First-principles data

## trigonal SnSi2 in P3m1, at the lattice parameters of GeSi2
revPBE results
calculated band gap: 0.00 eV

## Sc4InN5 in I4/m
DFT-PBE results
calculated band gap: 1.00 eV

## triclinic K4PbO4 in P-1, external pressure of 1.5 GPa
revTPSS results
calculated band gap: 2.06 eV

## trigonal Mo4Cr2CN5 in P3m1, -3.6% equibiaxial strain in (0001)
DFT-PBE results
calculated band gap: 0.00 eV

## rhombohedral BaZnF4 in R-3m
r²SCAN0 results
calculated band gap: 7.15 eV

## rhombohedral PtCrSTe in R3m
vdW-DF-cx results
calculated band gap: 0.00 eV

## rhombohedral Li4TaBiNb2O12 in R3, under uniaxial strain of -3% in the [0001] direction
r²SCAN+D3(BJ) results
calculated band gap: 2.69 eV

## CeO2 in P42/mnm
hybrid DFT (HSE06) results
calculated band gap: 4.08 eV
experiment: CeO2 (Fm-3m): band gap 3.19 eV

## matlockite-type BaFCl in P4/nmm
PBE0@PBE results
calculated band gap: 7.66 eV

## monoclinic ordered Si0.25Ge0.75S2 in C2
HSE06@PBE results
calculated band gap: 2.60 eV

## rhombohedral LaYAl2O6 in R32, under uniaxial strain of -1% in the [0001] direction
DFT-PBE results
calculated band gap: 4.57 eV

## β-cristobalite-type GeO2 in I-42d
r²SCANh results
calculated band gap: 5.38 eV
experiment: GeO2 (rutile, P42/mnm): band gap 4.6 eV

## trigonal BaMg2Bi2 in P-3m1
GW (G0W0 from PBE) results
calculated band gap: 0.99 eV

## orthorhombic ordered Ge0.5Si0.5ZrO4 in Cmm2, ordered, space group Cmm2, 60% unlike pairs
DFT (LDA) results
calculated band gap: 2.30 eV

## fluorite CdF2 in Fm-3m
PW91 results
calculated band gap: 2.90 eV
experiment: band gap 8.0 eV (cubic fluorite)

## hexagonal YFeO3 in P6_3/mmc, +1.5% equibiaxial strain in (0001)
DFT-PBEsol results
remark: not the ground state
calculated band gap: 0.00 eV
experiment: YFeO3 (Pnma): band gap 2.58 eV (indirect, n-type)

## orthorhombic ordered Ba0.5Sr0.5ZrO3 in Cmcm, -0.8% equibiaxial strain in (001)
HSE06@PBE results
calculated band gap: 5.24 eV

## triclinic ordered YGaAl0.5In0.5N3 in P1, ordered, space group P1, 57% unlike pairs
DFT-PBE results
calculated band gap: 2.09 eV

## Ag2H2OTe in Pm
hybrid DFT (HSE06) results
remark: doubtful: the step to a band edge, which was taken from another method's bands, may not hold here
calculated band gap: 0.71 eV

## rhombohedral B2PSb in R3m
DFT-PBEsol results
calculated band gap: 0.27 eV

## 2H-SiC in P63mc
PBE0@PBE results
calculated band gap: 3.82 eV
experiment: band gap 3.3 eV (2H)

## Hf3Ir in P63/mmc, at 5 GPa
DFT (r2SCAN) results
calculated band gap: 0.00 eV

## tetragonal Ca2ZnO2Cl2 in I4/mmm
MS2 results
calculated band gap: 2.19 eV

## orthorhombic BaPbTi2O6 in Amm2
B3LYP results
calculated band gap: 3.36 eV

## tetragonal InPS4 in I-4
DFT (r2SCAN) results
calculated band gap: 2.87 eV
experiment: band gap 3.44 eV

## In2Ga2SSe3 in P3m1, -1% biaxial strain in the (0001) plane
DFT-PBEsol results
calculated band gap: 0.76 eV

## orthorhombic AgMg2GaSe4 in Pmn2_1, biaxially strained by +3.6% in the (010) plane, cell otherwise fixed
HSE06@PBE results
calculated band gap: 2.18 eV

## hexagonal Co6GeSi2 in P-62m
DFT-PBE results
calculated band gap: 0.00 eV

## orthorhombic Ge2N2O in Cmc2_1, +1% equibiaxial strain in (001)
HSE03 results
calculated band gap: 3.60 eV

## Sn2Ge2STe3 in Cm, +1% biaxial strain in the (010) plane
PBEsol0 results
calculated band gap: 1.41 eV

## monoclinic HfTi2NiSi4 in Pm, under uniaxial strain of -1% in the [001] direction
DFT-PBE results
calculated band gap: 0.00 eV

## Ga2PSb in R-3m, on the lattice of In2PSb
DFT-PBE results
calculated band gap: 0.00 eV